Simulation summary

## BaNi2As2 [C2/m]
AM05 results
density of states within about 0.2 eV of the Fermi level: 0.720 states/eV per atom

## LaCrGe3 [P63/mmc]
vdW-DF-cx results
density of states within about 0.2 eV of the Fermi level: 0.389 states/eV per atom
spin polarisation near the Fermi level: -37.56 %
largest spin moment on one atom: 1.535 μB
expt.: ordered moment 1.4 μB (hexagonal perovskite, for Cr, 5 K, neutron powder diffraction)